compound  symmetry  system  functional  remark  result  lab value
FePO4  P6422  -  revTPSS  not the ground state  net magnetic moment 0.8 μB/atom  -
GeBi2Te4  -  sheet  LAK  -  calculated band gap 1.2 eV  -
Mn3Ga  Pm  +0.75% isotropic strain within the (001) plane  DFT-PBE  -  density of states within about 0.2 eV of the Fermi level 0.853 states/eV per atom; largest spin moment on one atom 2.381 μB  unstrained Mn3Ga (I4/mmm): ordered moment 2 μB (powder, for Mn, neutron diffraction)
Cd5S4Te  R3m  -  PET-MAD-S 1.6 (machine-learned potential)  -  elastic constant C44 13.50 GPa; Poisson's ratio (Hill average) 0.372; longitudinal speed of sound in a polycrystal 3.867 km/s; transverse speed of sound in a polycrystal 1.747 km/s; elastic Debye temperature 195.3 K  -
MgBi2TiO6  R-3  -  DFT-PBEsol  -  hole mass (harmonic mean over directions) 1.012 m_e  -
LiMgNiF6  P-31c  -  PBE+U  -  lattice constant a 4.971 Å; lattice constant c 8.924 Å  -
V2NP  R-3m  -  rev-vdW-DF2  -  density of states within about 0.2 eV of the Fermi level 0.689 states/eV per atom; mean Fermi velocity 2.586 10⁵ m/s  -
In3GaP4  Cm  -0.5% [001] uniaxial strain  HSE06@PBE  -  calculated smallest direct gap 1.338 eV  In0.75Ga0.25P (P63mc): band gap 1.6 eV (nanostructure, 10 K, photoluminescence assigned to band-to-band emission)
strontium zirconate  Pm-3m  at p = 20 GPa  DFT-PBE  -  volume 13 Å³/atom  SrZrO3 (Pnma) at ambient pressure: volume 13.79 Å³/atom (diffraction)
LiAgGa2  Fm-3m  -  DFT-r2SCAN  -  density of states within about 0.2 eV of the Fermi level 0.276 states/eV per atom  -
lutetium niobate  Pmc2_1  -  MACE-MPA-0 (machine-learned potential)  without LO-TO splitting  highest zone-center phonon frequency 710 cm-1  -
LaNbO4  P-4m2  -  SevenNet-l3i5 (machine-learned potential)  -  volume 13 Å³/atom  LaNbO4 (C2/c): volume 13.85 Å³/atom (diffraction)
W3MoO12  I4mm  under uniaxial strain of -2.4% in the [110] direction, other dimensions fixed  DFT-r2SCAN  -  mean distance to the nearest neighbour 1.809 Å; shortest distance from Mo to its first shell of neighbours 1.718 Å; longest distance from Mo to its first shell of neighbours 1.876 Å  -
ScPbPI2  P-6m2  -  rVV10  -  hole mass (harmonic mean over directions) 0.659 m_e  -
W5MoN6  P-6m2  -  DFT-PBEsol  -  density of states within about 0.4 eV of the Fermi level 0.533 states/eV per atom  -
C  -  sheet  DFT (LDA)  -  work function 4.7 eV  -
GdFe6Sn6  P6/mmm  -  PBE+U  -  formation energy -0.1 eV/atom  -
MgCd2ZnTe4  I-4  -  TASK  -  calculated band gap 2.5 eV  -
Ag5CuSn2  Pm  -2% [010] uniaxial strain  DFT-r2SCAN  -  calculated band gap 0.0 eV  -
ReO3-type tungsten trioxide  -  -1.5% [001] uniaxial strain  HSE06@PBE  -  calculated smallest direct gap 3.206 eV  unstrained WO3 (P21/c): smallest direct gap 3.5 eV (direct optical gap, photoelectrochemical)
MoReS4  Cm  -  PBE+D3(BJ)  -  density of states within about 0.2 eV of the Fermi level 0.447 states/eV per atom  -
yttrium scandate  P6_3/mmc  -  DFT-PBE  -  mean electron effective mass 0.92 m_e  -
cubic strontium titanate  Pm-3m  -0.5% isotropic strain within the (001) plane  WC  -  calculated band gap 1.8 eV  unstrained SrTiO3 (perovskite, Pm-3m): band gap 3.3 eV
Pb3SnSeTe3  P4/mmm  -  DFT-PBE  -  volume 33 Å³/atom  -